Simulation summary

Crystal & Symmetry & System & Theory & Remark & Result & measured \\
\hline
ZrTiN$_{2}$ & #166 & - & r2SCAN & - & share of sunlight that a flat surface absorbs 20 %; plasmonic quality −ε1/ε2 at 633 nm 3.84; reflectance at 633 nm 87 %; contrast of the reflectance between polarisations at 633 nm 2 points; ratio of the second-greatest to the greatest of the three principal plasma energies 0.97 & - \\
SrCu$_{2}$Ga & #166 & - & PBEsol & - & logarithmic mean energy of the phonons that couple 10.0 meV; London penetration depth without defects 40 nm; coherence length without defects 2789 nm; product of λ and the phonons' mean square energy 65 meV² & - \\
Na$_{2}$MgSiS$_{4}$ & #5 & - & r²SCAN+rVV10 & - & density 2.16 g/cm³; energy above competing phases 31 meV/atom; cohesive energy 3.94 eV/atom & - \\
BeBr2 & P42/nmc & - & rev-vdW-DF2 & - & volume 23.8 Å³/atom & BeBr2 (Ibam): volume 26.77 Å³/atom (diffraction) \\
LiBiS$_{2}$ & #62 & - & r²SCAN, of the electrons alone, at long wavelengths & - & refractive index 2.592; birefringence 0.568 & - \\
Na$_{3}$Al$_{3}$(BO$_{3}$)$_{4}$ & #220 & - & r2SCAN & without LO-TO splitting & highest zone-center phonon 1420 cm-1 & - \\
Na$_{2}$PdO$_{3}$ & #12 & - & r2SCAN & - & ratio of the lattice thermal conductivity in r2SCAN at 300 K in the best direction to that in the worst 2.2; lattice thermal conductivity in r2SCAN at 300 K in the worst direction 6.66 W/(m K); mean width of the phonons, as a share of their frequency, at 300 K by the Boltzmann equation in r2SCAN 1.1 %; lattice thermal conductivity in its best direction at 300 K by the Boltzmann equation in r2SCAN 14.82 W/(m K); free path beyond which half of the heat is carried at 300 K by the Boltzmann equation in r2SCAN 33.3 nm; mean lattice thermal conductivity with one isotope of each element at 300 K by the Boltzmann equation in r2SCAN 11.47 W/(m K) & - \\
AgLuS2 & R-3m & - & HSE06 & - & calculated least direct gap 3.44 eV & - \\
Li$_{2}$FeInO$_{4}$ & #6 & transition: Néel & r²SCAN fit to orders, mean field & - & mean-field Néel temperature by the fit to orders 688 K & - \\
ZrCuSiAs-type LaZnAsO & P4/nmm & - & HSE06 & - & calculated least direct gap 1.35 eV; density 6.40 g/cm³; energy above competing phases -119 meV/atom & band gap 1.5 eV (tetragonal ZrCuSiAs-type, quoted from earlier work) \\
Li$_{4}$Al$_{3}$Ge$_{3}$O$_{12}$I & #218 & - & G₀W₀@r²SCAN (with r²SCAN's spin-orbit coupling added) & - & calculated least direct gap by G0W0 with spin-orbit coupling 6.28 eV; calculated excess of the least direct gap over the band gap by G0W0 with spin-orbit coupling 0.00 eV & - \\
NaAsF$_{6}$ & #8 & - & r2SCAN & - & volume 15.7 Å³/atom & - \\
Ag$_{3}$GeS$_{3}$Cl & #4 & - & a switching path (energies and Berry phases in r²SCAN+rVV10) & - & ideal switching field 31.4 MV/cm & - \\
Ba$_{5}$Ga$_{2}$Se$_{8}$ & #64 & - & r²SCAN+rVV10 & - & formation energy -1.88 eV/atom & - \\
KPtAs & #198 & - & r2SCAN & - & resistivity at 300 K 45.4 μΩ cm & - \\
Mg2Pt & P4/nmm & - & r2SCAN & - & magnetic moment 0.00 μB/atom & - \\